First-principles data

Experiment gives Zn0.75Mg0.25S (alloy, P63mc) a band gap of 3.95 eV (film, 300 K, optical transmission). With GGA-PBEsol, we obtain for MgZn3S4 (magnesium zinc sulfide) (P-43m, cubic) a calculated widest gap near the Fermi level of 2.295 eV and a calculated gap between filled and empty levels of 2.295 eV. With HSE, we obtain for a neutral Hg-on-Si antisite (Hg_Si) in HgLi2Se4Si (I-42m, tetragonal) (32-site supercell) a calculated widest gap near the Fermi level of 1.694 eV and a calculated gap between filled and empty levels of 0.000 eV. With r²SCAN, we obtain for Cd3InAlO6 (cadmium indium aluminum oxide) (R3m, rhombohedral) a calculated widest gap near the Fermi level of 0.520 eV and a calculated gap between filled and empty levels of 0.520 eV. With GGA-PBEsol, we obtain for a neutral Te vacancy (V_Te) (site 2 of 5) in MgHg4Te5 (magnesium mercury telluride) (Cm, monoclinic) (30-site supercell) a calculated widest gap near the Fermi level of 0.399 eV and a calculated gap between filled and empty levels of 0.399 eV. With BEEF-vdW, we obtain for a substitutional P impurity at the N site (P_N) (next to 3 Ga and 3 In) in Sc3In2GaN6 (scandium indium gallium nitride) (P-3m1, trigonal) (1/18 substitution) a calculated widest gap near the Fermi level of 0.665 eV and a calculated gap between filled and empty levels of 0.665 eV. With GGA-PBEsol, we obtain for a neutral Na vacancy in KNa2Ag3P2 (R-3m) (32-atom cell) a calculated widest gap near the Fermi level of 0.557 eV and a calculated gap between filled and empty levels of 0.000 eV. With GGA-PBEsol, we obtain for a substitutional Mo impurity at the Cr site (Mo_Cr) (site 1 of 2) in AgBiCr2O8 (silver bismuth chromium oxide) (I-4, tetragonal) (1/8 substitution) a calculated widest gap near the Fermi level of 1.307 eV and a calculated gap between filled and empty levels of 1.307 eV. As measured, Co2O4Zn (Fd-3m) has an optical gap of 2.26 eV (film, optical transmission). Calculations on spinel Co2O4Zn with DD-r2SCANH yield a calculated widest gap near the Fermi level of 2.940 eV and a calculated gap between filled and empty levels of 2.940 eV. Calculations on Cs4RbCuSb2 (cesium rubidium copper antimonide) (R-3m, rhombohedral) with optB88-vdW yield a calculated widest gap near the Fermi level of 0.590 eV and a calculated gap between filled and empty levels of 0.590 eV. With GGA-PBEsol, we obtain for Cu substituting for Mn in H2MnSeO5 (C2/c) (1 in 4) (remark: not the ground state) a calculated widest gap near the Fermi level of 0.527 eV and a calculated gap between filled and empty levels of 0.000 eV. Calculations on a neutral Zn-on-Ga antisite (Zn_Ga) in Zn3GaAlN4 (zinc gallium aluminum nitride) (Cc, monoclinic) (36-site supercell) with HSE yield a calculated widest gap near the Fermi level of 0.987 eV, a calculated gap between filled and empty levels of 0.866 eV, a net spin moment of the cell of 1 μB and a largest spin moment on one atom of 0.323 μB. Calculations on a substitutional Ga impurity at the vanadium site (Ga_V) (site 3 of 3) in V3SnO8 (vanadium tin oxide) (P1, triclinic) (1/9 substitution) with r2SCAN+rVV10 (remark: doubtful) yield a calculated widest gap near the Fermi level of 1.528 eV. Calculations on a sheet of Hf3TiS5Se3 with r2SCAN-L yield a calculated widest gap near the Fermi level of 0.604 eV and a calculated gap between filled and empty levels of 0.604 eV. With DD-PBE0, we obtain for a substitutional Ga impurity at the Ge site (Ga_Ge) in Cl4Cs2F2Ge (I4/mmm, tetragonal) (1/4 substitution) (remark: doubtful: the k-mesh, or the interpolation on it, may be too coarse) a calculated widest gap near the Fermi level of 4.909 eV. With HSE, we obtain for a substitutional Al impurity at the As site (Al_As) in a sheet of SnAs (tin arsenide) (1/18 substitution) a calculated widest gap near the Fermi level of 1.412 eV and a calculated gap between filled and empty levels of 1.412 eV. Calculations on a neutral Na interstitial in CsNaHgS2 (C2/m) (30-atom cell) with r²SCAN yield a calculated widest gap near the Fermi level of 2.642 eV and a calculated gap between filled and empty levels of 0.000 eV.